First-principles data

Task: estimate the MACE-MPA-0 (machine-learned potential) result for cubic In2Ge2O7.
Answer: volume 10.9 Å³/atom
Experimentally, In2Ge2O7 (C2/m) has a volume of 12.54 Å³/atom (diffraction).

Q: What does MACE-MPA-0 (machine-learned potential) give for orthorhombic WP?
A: The volume is 14.6 Å³/atom.
As measured, it has a volume of 14.39 Å³/atom (diffraction).

Task: estimate the PBE result for IrPt3Si4 in Pm, monoclinic (ε_biax = -0.75% in the (001) plane).
Answer: longest distance from Ir to its first shell of neighbours 2.967 Å and strain normal to the (001) plane 0.676 %

Task: estimate the PET-OMAD-S (machine-learned potential) result for HfSnO4 in Cmmm, orthorhombic (ε_biax = +2% in the (001) plane).
Answer: volume 12.6 Å³/atom

Q: What does MS2 give for normal spinel Mg2TiO4 in Fd-3m (remark: doubtful)?
A: The hole mass (harmonic mean over directions) is 1.757 m_e.

Task: estimate the PBE result for YScInAlO6 in R3, rhombohedral (remark: doubtful).
Answer: hole mass (harmonic mean over directions) 1.782 m_e

Q: What does PBEsol give for MgCdZn2O4 in P3m1, trigonal ([11-20] axis strained uniaxially by +1.5%)?
A: The volume is 12.9 Å³/atom.

Task: estimate the PET-OMAD-S (machine-learned potential) result for GeSiS2Se2 in P1, triclinic (P1-ordered, unlike-pair fraction 58%).
Answer: shear modulus (Hill average) 13.81 GPa, Young's modulus (Hill average) 33.89 GPa, highest zone-centre vibration of the computed cell 520.7 cm⁻¹, energy relative to the C2 order with 67% unlike pairs 0.273 meV/atom, Poisson's ratio (Hill average) 0.227 and longitudinal speed of sound in a polycrystal 3.271 km/s

Task: estimate the PBE result for Zn2HfSnN4 in Pc, monoclinic (+1.5% strain along [010], no Poisson relaxation).
Answer: energy relative to the unstrained cell 2.051 meV/atom and uniaxial stress, positive in tension 3.094 GPa

Q: What does LAK give for BC8 Ge?
A: The density of states within about 0.2 eV of the Fermi level is 0.076 states/eV per atom.

Task: estimate the LDA result for B2NAs in Cmm2, orthorhombic (remark: doubtful: it includes the strain energy of another functional's geometry).
Answer: energy of formation 0.00 eV/atom

Task: estimate the PET-OMat-S (machine-learned potential) result for Sr3CrN3 in P63/m, hexagonal ([1-100] axis strained uniaxially by +1%).
Answer: volume 20.4 Å³/atom

Task: estimate the PBE+D3(BJ) result for HfSTe in P3m1, trigonal.
Answer: density of states within about 0.2 eV of the Fermi level 0.227 states/eV per atom, mean Fermi velocity 3.901 10⁵ m/s, Drude plasma energy (mean over directions) 1.963 eV, Drude plasma energy (in the basal plane) 2.359 eV, resistivity times mean free path, ρλ (mean over directions) 55.24 10⁻¹⁶ Ω m² and resistivity times mean free path, ρλ (in the basal plane) 39.54 10⁻¹⁶ Ω m²

Task: estimate the PBE+D3(BJ) result for ZrMo3Se3Te5 in Pm.
Answer: volume 23.2 Å³/atom

Q: What does rev-vdW-DF2 give for a sheet of WMoSe3Te (+1.5% uniaxial strain along a shortest lattice vector, other dimensions held) (remark: doubtful)?
A: The electron affinity is 4.19 eV.

Q: What does LDA give for a sheet of In2SeS?
A: The computed smallest direct gap is 1.854 eV.

Task: estimate the LDA result for CoSbO4 in I-4m2 (-1.6% biaxial strain in the (100) plane) (remark: doubtful).
Answer: net moment 0.11 μB/atom

Task: estimate the PET-OMAD-S (machine-learned potential) result for In3GaP2As2 in P-4m2, tetragonal.
Answer: energy of formation -0.22 eV/atom

Task: estimate the PET-MAD-S 1.6 (machine-learned potential) result for Mg3Pb5S7Se in R3m, rhombohedral (ε_biax = -0.8% in the (0001) plane).
Answer: energy relative to the unstrained cell 0.954 meV/atom and mean in-plane stress, positive in tension -0.808 GPa

Q: What does PBEsol give for Cs3BrI2 in I4/mmm, tetragonal (ε_biax = -0.75% in the (001) plane)?
A: The strain normal to the (001) plane is 0.158 %.

Q: What does LDA give for W2GeSi3 in Aem2, orthorhombic?
A: The density of states within about 0.4 eV of the Fermi level is 0.151 states/eV per atom.

Task: estimate the PBEsol result for Sn5C7Si4 in P3m1, trigonal.
Answer: energy of formation 0.84 eV/atom

Task: estimate the PBEsol result for rock-salt AlN ([111] axis strained uniaxially by +2%) (remark: without LO-TO splitting).
Answer: top optical phonon 445 cm-1
Experiment gives AlN (F-43m) a highest zone-centre phonon of 646 cm⁻¹ (film, infrared spectroscopic ellipsometry).

Q: What does PBEsol give for HfZrO4 in I-4m2, tetragonal?
A: The volume is 14.0 Å³/atom.

Task: estimate the optB88-vdW result for GaN.
Answer: lowest optical phonon at the zone centre (negative if imaginary) 130.6 cm⁻¹

Q: What does WC give for Ni3Al4 in Cm, monoclinic?
A: The computed band gap is 0.00 eV.

Task: estimate the PBE result for Cs2MnFeS4 in Imm2, orthorhombic (remark: not the ground state).
Answer: volume 29.8 Å³/atom

Task: estimate the PBE result for ZnSnO2 in P4/nmm, tetragonal.
Answer: volume 17.8 Å³/atom

Task: estimate the PBEsol result for K2CuFeCl6 in P4/mmm, tetragonal.
Answer: net moment 0.44 μB/atom

Q: What does PBEsol give for a two-dimensional crystal of Sn2Ge2Se5S3?
A: The lattice constant a is 7.264 Å, the lattice constant b is 12.58 Å, the mean distance to the nearest neighbour is 2.509 Å, the height between the outermost atoms is 3.118 Å, the shortest distance from S to its first shell of neighbours is 2.425 Å and the longest distance from S to its first shell of neighbours is 2.577 Å.

Task: estimate the PBEsol result for TiV3O8 in P2/m, monoclinic (at 15 gigapascals).
Answer: computed band gap 0.00 eV

Q: What does PBE+D3(BJ) give for Cd3S2Se in I-4m2, tetragonal (remark: doubtful: it includes the strain energy of another functional's geometry)?
A: The energy of formation is -0.64 eV/atom.